Calculated properties

When Zn$_{2}$HgBe$_{3}$Te$_{6}$ (space group P3m1) is calculated with PET-OMat-S+D3(BJ) (machine-learned potential), the single-crystal elastic constant C44 is 20.87 GPa, the Poisson's ratio from the Hill-averaged bulk and shear moduli is 0.290, the longitudinal sound velocity v$_{l}$ (polycrystalline) is 3.727 km/s, the transverse wave speed c$_{T}$ in a polycrystalline solid is 2.028 km/s and the Debye temperature from elastic constants is 227.6 K.
When Ba2MgSeO6 (space group Fm-3m) is calculated with r2SCAN, the bulk modulus K is 132 GPa.
We ran SevenNet-l3i5+D3(BJ) (machine-learned potential) on Cs2LiAlCl6 (space group Fm-3m) (at 0.5 GPa) and found that its atomic volume is 24.8 Å3/atom.
When c-Na$_{3}$PSe$_{4}$ is calculated with LDA, the atomic volume is 22.4 Å3/atom.
When Na2InBi (space group Cmcm) is calculated with SevenNet-0 (machine-learned potential), the bulk modulus K is 17 GPa.
When VTl$_{3}$Se$_{2}$S$_{2}$ (space group Fmm2) is calculated with HSE06, the calculated energy band gap is 2.32 eV.
We ran r2SCAN on SnAg$_{7}$ (space group Fm$\bar{3}$m) and found that its atomic volume is 18.0 Å3/atom.
When InZr$_{3}$B (space group Pm$\bar{3}$m) is calculated with PBEsol, the formation energy per atom is -0.45 eV per atom.
We ran r2SCAN on LuLi$_{3}$Br$_{6}$ (space group R3) (remark: doubtful) and found that its effective mass of electrons is 1.70 mₑ.
When LuTaO4 (space group P2/c) (+0.8% uniaxial strain along [010]) is calculated with r2SCAN, the calculated energy band gap is 4.67 eV.
When Mg2Zn2STe2Se (space group Pm) is calculated with PET-OMAD-S (machine-learned potential), the bulk modulus K is 48 GPa.
When PbIn$_{2}$Br$_{2}$I$_{2}$ (space group C2/m) (+1.6% biaxial strain in the (100) plane) is calculated with HSE06, the calculated direct gap E$_{g}$,dir is 2.214 eV.
We ran HSE06 on GaTlMg$_{2}$Li$_{2}$O$_{6}$ (space group C2) (+1.5% biaxial strain in the (001) plane) and found that its calculated direct gap E$_{g}$,dir is 3.417 eV.
We ran r2SCAN-L on Nb2V3Al (space group R-3m) (-2.4% biaxial strain in the (11-20) plane) and found that its calculated energy band gap is 0.00 eV.
When Au2Ag2Al (space group I4/mmm) (on the lattice of Pd2Ag2Al) is calculated with r2SCAN, the mean nearest-neighbor separation is 2.695 Å and the mean distance d$_{avg}$ of the 13 nearest atoms from the Au site is 2.839 Å.
When LaFBr2 (space group P63/mmc) (-0.75% uniaxial strain along [11-20]) is calculated with r2SCAN+D3(BJ), the atomic volume is 26.8 Å3/atom.
We ran HSE06 on Sn$_{2}$CdIBr$_{5}$ (space group Cm) and found that its calculated energy band gap is 2.93 eV.
We ran GFN1-xTB (tight binding) on wurtzite Si$_{0.5}$Ge$_{0.5}$ (remark: without LO-TO splitting) and found that its highest-frequency Γ mode without LO–TO splitting is 333 1/cm. As measured, Si0.5Ge0.5 (diamond-type random alloy, Fd-3m) has a highest zone-centre phonon of 490 cm⁻¹ (film, 300 K, Raman scattering).
When C1 Mn2 (space group P-3m1, no. 164) is calculated with PBEsol+DMFT, the long-time d-shell moment in the paramagnet (maximum over sites) is 1.930 Bohr magnetons and the highest instantaneous on-site magnetic moment of the d electrons is 2.636 Bohr magnetons.
When Sr$_{2}$GeO$_{4}$ (space group P2$_{1}$/m) is calculated with r2SCAN (remark: without LO-TO splitting), the highest-frequency Γ mode without LO–TO splitting is 748 1/cm.
We ran OFR2 on HfNbN2 (space group P-3m1) (remark: doubtful: it includes the strain energy of another functional's geometry) and found that its formation energy per atom is -1.65 eV per atom.
When Sn$_{2}$Si$_{3}$C$_{3}$ (space group Pm) (on the lattice of Ge2Si3C3) is calculated with r2SCAN+SOC, the density of states within about 0.2 eV of the Fermi energy is 0.191 states/eV per atom.
We ran LDA on K2AgSbO4 (space group I-4) (-1% biaxial strain in the (001) plane) and found that its E(ε) − E(0) is 0.929 meV per atom and its mean biaxial stress (tension positive) is -0.849 GPa.
When Al$_{2}$CaO$_{4}$ (space group P2$_{1}$/m) (+1.6% biaxial strain in the (001) plane, other dimensions held) is calculated with PBEsol (remark: without LO-TO splitting), the highest-frequency Γ mode without LO–TO splitting is 688 1/cm.
We ran rVV10 on ordered La$_{2}$Te$_{0.5}$Se$_{1.5}$S (space group Pm) and found that its bulk modulus K is 29 GPa.
We ran r2SCAN on SnHgPb$_{3}$S$_{5}$ (space group R3m) (remark: doubtful) and found that its effective mass of electrons is 0.19 mₑ.
We ran WC on Mo$_{5}$Lu (space group P4/mmm) (-0.5% uniaxial strain along [100]) and found that its calculated energy band gap is 0.00 eV.
We ran LDA on WSc$_{6}$O$_{12}$ (space group R$\bar{3}$) (+5.4% shear strain between [1-100] and [0001]) and found that its E(ε) − E(0) is 9.842 meV per atom and its τ$_{shear}$ is 5.382 GPa.
We ran LDA on AgPd$_{2}$V (space group P4/mmm) and found that its formation energy per atom is -0.19 eV per atom.
We ran r2SCAN on chalcopyrite AlAgS$_{2}$ (space group I$\bar{4}$2d) (+1.2% biaxial strain in the (001) plane) and found that its lattice strain Δd/d$_{0}$ of the (001) planes is -1.793 %.
When ordered Zr$_{0.5}$Hf$_{0.5}$GeSb (space group P4mm) is calculated with PET-MAD-S 1.6 (machine-learned potential), the softest optical mode frequency at q = 0 (negative if unstable) is 85.95 1/cm.
When Ba1 N2 Ti1 (space group P4/nmm, no. 129) is calculated with optPBE-vdW (remark: doubtful), the effective mass of electrons is 0.28 mₑ.